formula	space group	system	theory	remark	result	expt.
AgCa2Ba	Cmcm	-	r²SCAN	-	field gradient Vzz (Ba) 2.99 ×10²¹ V/m²; field gradient's asymmetry (Ba) 0.65; quadrupole coupling size (Ba) 17.1 MHz; highest NQR line (Ba) 9.11 MHz; field gradient Vzz (Ca) 1.13 ×10²¹ V/m²; field gradient's asymmetry (Ca) 0.42	-
Ti3V3Ir2	R32	-	r²SCAN	-	field gradient Vzz (Ir) -0.80 ×10²¹ V/m²; field gradient's asymmetry (Ir) 0.00; quadrupole coupling size (Ir) 15.8 MHz; highest NQR line (Ir) 7.90 MHz	-
InAs/InP1−xSbx (x = 0.3125) heterojunction, (001) orientation, at the in-plane lattice constant of GaSb	-	-	HSE06+SOC	-	electron barrier from the first layer into the second 0.431 eV; calculated second layer's gap 0.573 eV	-
SbS2	C2/m	-	r²SCAN+SOC	-	undoped Seebeck coefficient (600 K) 100 μV/K	-
ZnCo2HfY	Imm2	-	r²SCAN+SOC	-	orbital moments (spins along c, Hf) -0.005 μB	-
Cu2MgSiS4	Pmn21	-	GW (G0W0@r²SCAN)	-	calculated least direct gap 3.23 eV; calculated band gap with spin-orbit coupling 3.22 eV; calculated least direct gap with spin-orbit coupling 3.22 eV	band gap 3.2 eV (powder, UV/Vis/NIR diffuse reflectance)
B-ditantalum pentoxide	-	point defect P_O, 8f site at (0.11, 0.45, 0.97), most favorable growth conditions for the defect	r²SCAN with HSE06 band edges	further charges may be stable	formation energy with Fermi level at valence band top (charge +1) 0.55 eV	-
monolayer BiOCl supported on Ti (0001)	-	-	r²SCAN+rVV10 with HSE06 band edges	the sheet didn't stay whole; this method failed a lab check: a barrier's change between two contacts, against spectra	electron barrier 2.321 eV	-
ScPd2Au	Pmmn	-	r²SCAN	-	field gradient Vzz (Au) 14.5 ×10²¹ V/m²; field gradient's asymmetry (Au) 0.14; quadrupole coupling size (Au) 192 MHz; highest NQR line (Au) 96.3 MHz	-
Au2AgCs6Br3	C2/m	-	r²SCAN+rVV10	-	field gradient Vzz (Au) 0.99 ×10²¹ V/m²; field gradient's asymmetry (Au) 0.02; quadrupole coupling size (Au) 13.1 MHz; highest NQR line (Au) 6.53 MHz	-
HgMg2F6	P-31m	-	r²SCAN	-	field gradient Vzz (Hg) -0.75 ×10²¹ V/m²; field gradient's asymmetry (Hg) 0.00	-
Ga2Co2La3	Immm	-	r²SCAN+SOC	-	orbital moments (spins along [1 0 0.12], Co) 0.078 μB; orbital moments (spins along [2 0 −1], Co) 0.080 μB	-
ZnBa4N	I41/a	-	r²SCAN	-	quadrupole coupling size (Zn) 5.35 MHz; highest NQR line (Zn) 1.60 MHz; field gradient Vzz (N) 0.94 ×10²¹ V/m²; field gradient's asymmetry (N) 0.00; quadrupole coupling size (N) 0.465 MHz; highest NQR line (N) 0.348 MHz	-
Au4SiP8	I41/a	-	r²SCAN	-	field gradient Vzz (Au) 40.6 ×10²¹ V/m²; field gradient's asymmetry (Au) 0.07; quadrupole coupling size (Au) 538 MHz; highest NQR line (Au) 269 MHz; field gradient Vzz (Si) -0.072 ×10²¹ V/m²	-
V3Ga	Cmcm	-	r²SCAN	The state that began with all its spins parallel has lost its moments, and lies 14 meV per spin above this order in r2SCAN, which is far less than parallel spins do in the model. So its spins don't follow the model, and none of these values can be relied on	Curie Weiss temperature -174 K	-
CuLuSrS3	Cmcm	holes	HSE06+SOC	-	highest power factor over relaxation time (300 K) 8.3 ×10¹⁰ W/(m K² s); highest power factor over relaxation time (600 K) 25 ×10¹⁰ W/(m K² s); highest power factor over relaxation time (900 K) 41 ×10¹⁰ W/(m K² s)	-
W contact to β-Ga2O3 (100)	-	-	r²SCAN with HSE06 band edges	this method failed its lab check	electron barrier 0.67 eV	W on Ga2O3 (β): Schottky barrier for electrons 0.91 eV (n-type, doping 5-8E18 per cm3, e-beam evaporated contact, ideality factor 1.40, I-V)
Zn2Ir2CaB	P4/mmm	-	r²SCAN	-	field gradient Vzz (Ir) -24.3 ×10²¹ V/m²; field gradient's asymmetry (Ir) 0.66	-
NiCo14Fe	Amm2	-	r²SCAN+SOC	-	magnetic anisotropy constant 0.0036 MJ/m³; magnetic anisotropy energy 0.0002 meV per magnetic atom	-
AuNi3Sc4	R-3m	-	r²SCAN	-	field gradient Vzz (Au) -3.27 ×10²¹ V/m²; field gradient's asymmetry (Au) 0.00; quadrupole coupling size (Au) 43.2 MHz; highest NQR line (Au) 21.6 MHz	-
Ag2Rb2F7	P-1	-	r²SCAN shifted to the HSE06 gap	-	direct absorption at 589 nm 8.4 per μm; efficiency of an ideal solar cell 0.5 μm thick by direct absorption 14.8 %	-
K2YbHgF6	C2	-	r²SCAN	-	states at Fermi level with spin-orbit coupling 0.23 per eV per atom	-
PtNi	Pmmn	-	r²SCAN+SOC	-	orbital moments (spins along c, Ni) 0.036 μB; orbital moments (spins along c, Pt) 0.096 μB; orbital moments (spins along a, Ni) -0.005 μB; orbital moments (spins along a, Pt) 0.128 μB	-
CaAgAu4	F-43m	197Au Mössbauer spectrum	r²SCAN	-	quadrupole splitting (Au) -3.04 mm/s; field gradient Vzz (Au) -28.7 ×10²¹ V/m²; field gradient's asymmetry (Au) 0.00	-
Ga6Ti5Sc	C2/m	-	r²SCAN	-	Curie Weiss temperature 144 K	-
AuPd6La	P4/mmm	-	r²SCAN	-	quadrupole coupling size (Au) 42.5 MHz; highest NQR line (Au) 21.3 MHz	-
dicalcium ferrite	Pbam	-	r²SCAN+SOC	-	magnetic anisotropy constant 0.35 MJ/m³; magnetic anisotropy energy 0.12 meV per magnetic atom	-
SrCrO3	P21/m	-	r²SCAN	-	slowest magnon speed 17 km/s	-
Pt2MoV	P4/mmm	-	r²SCAN	-	mean spins by Hirshfeld partitioning (V) 1.12 μB	-
Mo4Na3K5O16	P1	point defect K_Na, Wyckoff position 1a at (0.34, 0.67, 0.68), chemical potentials most favourable to the defect	r²SCAN with HSE06 band edges	-	formation energy with Fermi level at valence band top (charge +1) -1.13 eV; formation energy with Fermi level at valence band top (charge 0) 0.00 eV	-
PtRh2W2	C2/c	-	r²SCAN	-	field gradient Vzz (Pt) 5.82 ×10²¹ V/m²; field gradient's asymmetry (Pt) 0.49	-
calcium copper titanium oxide	Im-3	temperature: 600 K	r²SCAN	-	four phonon percent of heat carrying phonons scattering 15; tunnelling percent of conductivity 37	-